DFT results

Crystal  Space group  System  Theory  Result  measured
tetragonal W-Ga compound W2Ga3  P4/m  -  DFT (PBE)  N(E) within ~0.2 eV of EF 0.492 states/eV per atom  -
TiSiC2  P63mc  -2% biaxial strain in the (0001) plane  DFT (PBEsol)  softest optical mode frequency at q = 0 (negative if unstable) 85.68 cm-1  -
monoclinic scandium copper indium oxide ScCu3In2O6  C2/m  (001)-plane biaxial strain: +1.2%  MACE-MPA-0 (machine-learned potential)  mean atomic volume 14.2 Å3/atom  -
2H-ScCuO2  P63/mmc  +2.4% biaxial strain in the (10-10) plane, other dimensions held  DFT (r2SCAN)  calculated Eg (direct) 2.552 eV  unstrained ScCuO2 (3-layer polytype, R-3m): optical gap = 3.88 eV (powder, UV-vis absorption spectra)
rhombohedral silver scandium sulfide AgScS2  R3m  -  DFT (r2SCAN)  mean atomic volume 20.9 Å3/atom  -
wurtzite aluminum antimonide  P63mc  (10-10)-plane biaxial strain: +1%  DFT (PBE)  E_strained − E_unstrained 1.880 meV per atom; direction-averaged in-plane stress σip (positive for tension) 1.010 GPa  -
B2 cesium bromide  -  -  DFT (PBEsol)  calculated density 4.610 g/cm3; mean nearest-neighbour (NN) spacing 3.679 Å; a 4.248 Å; average distance from the Cs site to its 8 nearest neighbors 3.679 Å  density = 4.44 g/cm³ (Tl-activated scintillator), a = 4.29 Å (CsCl type (B2), 298 K)
hexagonal ordered Al0.5In0.5  P-6m2  -  DFT (r2SCAN)  calculated band gap 0.00 eV  -
tetragonal barium titanium tin oxide Ba2TiSnO6  P4/mmm  (100)-plane biaxial strain: -1%  DFT (PBEsol)  mean atomic volume 13.1 Å3/atom  -
orthorhombic hafnium molybdenum nitride Hf2MoN3  Immm  -  DFT-LDA  E_form -1.60 eV per atom  -
hexagonal lutetium indium gallium oxide LuIn2GaO6  P-6m2  with the lattice vectors of ScIn2GaO6  MACE-MPA-0 (machine-learned potential)  K0 184 GPa  -
rhombohedral lanthanum yttrium oxide La5YO9  R3  -  DFT (r2SCAN)  calculated band gap 4.33 eV  -
monoclinic tantalum niobium oxide TaNbO5  Pm  uniaxially strained by +3% along [001]  DFT (PBE)  a 3.849 Å; unit cell dimension b 3.871 Å; unit-cell parameter c 7.049 Å; calculated density 5.931 g/cm3; mean nearest-neighbour (NN) spacing 1.927 Å; smallest first-neighbour distance of oxygen 1.883 Å  -
orthorhombic Ti2NbCN2  Imm2  -  optB88-vdW  mean atomic volume 10.3 Å3/atom  -
tetragonal chromium iron ruthenium nitride Cr2FeRuN  P4/mmm  (110)-plane biaxial strain: +2%  PW91  N(E) within ~0.2 eV of EF 1.252 states/eV per atom  -
orthorhombic ordered W0.25Mo0.75Te2  Imm2  at 3 GPa  DFT (r2SCAN)  hole effective mass (harmonic mean over directions) 1.268 m₀  -
orthorhombic Ag-Co-Sn compound Ag5CoSn2  Pmm2  at 2.5 GPa  DFT (PBE)  magnetic moment 0.15 μB/atom  -
monoclinic Pt3NiGe2Si2  Pm  (001)-plane biaxial strain: +3%  PET-OMat-S (machine-learned potential)  E_strained − E_unstrained 17.32 meV per atom; direction-averaged in-plane stress σip (positive for tension) 5.664 GPa  -
orthorhombic In3Al2As2Sb3  Imm2  (001)-plane biaxial strain: -1.5%  DFT (PBE)  a 4.376 Å; unit cell dimension b 4.379 Å; unit-cell parameter c 31.79 Å; calculated density 4.980 g/cm3; mean nearest-neighbour (NN) spacing 2.667 Å; smallest first-neighbour distance of arsenic 2.543 Å  -
tetragonal Ru-Co-Ni compound Ru2Co3Ni3  P4mm  -  DFT (PBEsol)  E_form 0.14 eV per atom  -
AuSn8Sb  C222  +4.5% biaxial strain in the (100) plane  PET-OMAD-S (machine-learned potential)  E_strained − E_unstrained 16.28 meV per atom; direction-averaged in-plane stress σip (positive for tension) 1.934 GPa  -
SiO2  P41212  at 6 GPa  DFT (PBEsol)  mean atomic volume 11.5 Å3/atom  SiO2 (P3221) at ambient pressure: volume = 12.54 Å³/atom (diffraction)
cubic sodium hexafluoroantimonate (NaSbF6)  Fm-3m  uniaxially strained by +0.8% along [110]  PBE0@PBE  calculated band gap 8.21 eV  -
SnSrTi2O6  Amm2  -  hybrid DFT (HSE06)  calculated band gap 2.69 eV  -
orthorhombic tantalum vanadium carbide Ta2VC3  Immm  -  DFT (PBEsol)  N(E) within ~0.2 eV of EF 0.422 states/eV per atom  -
rhombohedral Mg-Cr-Pt-Cd compound Mg3Cr6Pt5Cd  R3m  -  DFT (PBE)  mean atomic volume 19.2 Å3/atom  -
arsenopyrite (iron arsenic sulfide)  -  -  PET-OMat-S (machine-learned potential)  mean atomic volume 14.5 Å3/atom  volume = 14.62 Å³/atom (diffraction)
Nb2Se5  Pbam  -  MACE-MPA-0 (machine-learned potential)  mean atomic volume 29.8 Å3/atom  -
cubic zirconium platinum germanide ZrPtGe  F-43m  -  DFT-LDA  calculated Eg (direct) 1.876 eV  -
monoclinic Ag-Cu-Sn compound Ag5CuSn2  Pm  uniaxially strained by -1.5% along [001]  DFT-LDA  N(E) within ~0.2 eV of EF 0.269 states/eV per atom; E_strained − E_unstrained 0.843 meV per atom; uniaxial stress σ (positive in tension) -0.873 GPa  -
4H-silicon carbide  P63mc  (0001)-plane biaxial strain: +2.4%  DFT (PBEsol)  E_strained − E_unstrained 20.67 meV per atom; direction-averaged in-plane stress σip (positive for tension) 13.01 GPa  -
monoclinic tantalum niobium vanadium nitride TaNbV2N4  Pm  uniaxially strained by +1.5% along [100]  DFT (PBE)  a 7.549 Å; unit cell dimension b 2.863 Å; unit-cell parameter c 7.412 Å; calculated density 9.006 g/cm3; mean nearest-neighbour (NN) spacing 2.119 Å; smallest first-neighbour distance of vanadium 2.059 Å  -